| Formula | Symmetry | Case | Functional | Remark | Result | measured |
|---|---|---|---|---|---|---|
| tetragonal ZrNi2Si2 | I4/mmm, No. 139 | -2.25% biaxial strain parallel to (110) | r²SCAN | without LO-TO splitting | highest zone-center phonon 520 cm⁻¹ | - |
| tetragonal Ag5Cu3 | P4/mmm, No. 123 | ε_[110] = +1.5%, uniaxial | r²SCAN | - | lattice constant a 2.893 Å; lattice constant c 14.49 Å; density 9.996 g/cm³; mean distance to the nearest neighbour 2.671 Å; shortest distance from Ag to its first shell of neighbours 2.676 Å; longest distance from Ag to its first shell of neighbours 3.110 Å | - |
| trigonal Pb3STe2 | P-3m1, No. 164 | - | HSE06 | - | theoretical smallest direct gap 1.102 eV | - |
| cubic PdAg7 | Fm-3m, No. 225 | - | MACE-MPA-0 (machine-learned potential) | - | formation energy -0.03 eV per atom | - |
| cubic AgIF6 | Fm-3m, No. 225 | - | SevenNet-0 (machine-learned potential) | - | formation energy -1.40 eV per atom | - |
| tetragonal Rb2Mg2SbBi | P4mm, No. 99 | - | RS-DDH | - | theoretical band gap 1.30 eV | - |
| orthorhombic nickel(II) telluride | Cmcm, No. 63 | - | r²SCAN | - | volume 19.5 Å³ per atom | NiTe (P63/mmc): volume 18.45 Å³/atom (diffraction) |
| tetragonal YAgSe2 | P-421m, No. 113 | - | PBEsol | - | elastic Debye temperature 247.2 K | - |
| Th2P2Se | P-3m1 | - | M06-2X | - | theoretical smallest direct gap 2.845 eV | - |
| orthorhombic ordered Ba0.5Sr0.5CuCrAs2 | C222, No. 21 | - | HSE06 | - | magnetic moment 0.60 μB per atom | - |
| monoclinic ZrPtSTe3 | Pm, No. 6 | - | MS-PBEl | - | density of states within about 0.4 eV of the Fermi level 0.238 states/eV per atom | - |
| KNaPb2Br6 | R3 | +1.6% uniaxial strain along [1-100] | PBEsol | - | volume 35.3 Å³ per atom | - |
| AlAsSiS | P3m1 | - | HSE06+D3(BJ) | - | electron effective mass 0.45 electron masses | - |
| cubic RhPdCuAl | F-43m, No. 216 | pressurized to 3 GPa | WC | - | volume 13.0 Å³ per atom | - |
| tetragonal TiPtO4 | I41md, No. 109 | - | SG4 | - | hole mass (harmonic mean over directions) 1.392 m_e; shear modulus (Hill average) 80.05 GPa; Young's modulus (Hill average) 216.3 GPa; elastic constant C11 456.9 GPa; elastic constant C12 34.16 GPa | - |
| SrPdSb | P-6m2 | +3% uniaxial strain along [1-100] | PET-OMAD-S (machine-learned potential) | without LO-TO splitting | highest zone-center phonon 188 cm⁻¹ | - |
| delafossite PdCoO2 | - | +0.8% biaxial strain parallel to (10-10) | PBEsol | - | volume 10.2 Å³ per atom | - |
| TiVNb2O8 | Immm | - | SevenNet-0 (machine-learned potential) | - | shear modulus (Hill average) 57.43 GPa; Young's modulus (Hill average) 153.6 GPa; highest zone-centre vibration of the computed cell 643.4 cm⁻¹; Poisson's ratio (Hill average) 0.337; longitudinal speed of sound in a polycrystal 6.912 km/s; transverse speed of sound in a polycrystal 3.425 km/s | - |
| trigonal CaZn5Te6 | P3m1, No. 156 | - | r²SCAN | - | formation energy -0.70 eV per atom | - |
| orthorhombic KTlS3 | Cmc21, No. 36 | strained +2.25% in shear between [001] and [010] | r²SCAN | without LO-TO splitting | highest zone-center phonon 460 cm⁻¹ | - |
| orthorhombic PbZnO2 | Pnma, No. 62 | pressurized to 8 GPa | PBEsol | - | lowest optical phonon at the zone centre (negative if imaginary) 40.00 cm⁻¹ | - |
| tetragonal MgCu2SiTe4 | I-42m, No. 121 | - | PET-OMAD-S (machine-learned potential) | - | shear modulus (Hill average) 17.43 GPa; Young's modulus (Hill average) 46.93 GPa; elastic constant C11 65.93 GPa; elastic constant C12 42.90 GPa; elastic constant C13 44.58 GPa; elastic constant C33 62.40 GPa | - |
| tetragonal tantalum phosphide | I41md, No. 109 | - | HSE06 | - | volume 15.6 Å³ per atom | - |
| cubic Mg2PdAg | Fm-3m, No. 225 | - | r²SCAN | - | electron-phonon coupling constant λ 0.234; electrons' mean free path at 300 K 22.15 nm | - |